Calculations on titanium tungsten tantalum carbide (TiWTaC₃) (I4mm) with PBE yield a N(E) within ~0.4 eV of E_F of 0.329 states/eV per atom.

Calculations on the V(N)⁰ defect in BN (Fmm2) (B-rich environment, 24 atoms per supercell) with LDA (remark: doubtful: it includes the strain energy of another functional's geometry) yield a formation energy of 5.45 eV.

When FK (Fm-3m) is measured, the formation enthalpy is -568.7 kJ/mol (298 K, thermochemical table). Calculations on rock-salt FK with PET-MAD-S 1.6+D3(BJ) (machine-learned potential) yield a formation energy per atom of -3.02 eV/atom.

In the lab, CHf (Fm-3m) shows a Poisson's ratio of 0.17 (298 K) and a Debye temperature of 549 K (calorimetric, per gram-atom of alloy, low-temperature heat capacity). With PBE, we obtain for NaCl-type CHf a Voigt-Reuss-Hill Poisson ratio ν_VRH of 0.193, an isotropic aggregate V_P of 6.223 km s⁻¹, a speed of sound (shear waves, polycrystal) of 3.837 km s⁻¹ and an elastic Debye temperature θ_D of 541.8 K.

With PBEsol, we obtain for the (11-20) surface plane of sudburyite (PdSb) (4.1-Å-thick slab) a surface energy σ of 0.75 J/m2.

Calculations on a β-GaInO₃(100) slab (12.7-Å-thick slab) with PBEsol yield a surface energy σ of 0.50 J/m2.

With r2SCAN, we obtain for Sb substituting for Te in Hg4Te3Se (P-43m) (8.33% Sb) a theoretical gap between the highest occupied and lowest unoccupied levels of 0.000 eV.

Calculations on the K(Sr) defect in strontium ruthenium oxide (SrRuO₃) (Imma) (1 of 6 replaced) with PBEsol yield a N(E) within ~0.4 eV of E_F of 0.554 states/eV per atom, a spin polarization ratio near the Fermi energy of -4.53 %, a total magnetic moment per cell of 10.37 Bohr magnetons and a highest spin magnetic moment among all atomic sites of 0.926 Bohr magnetons.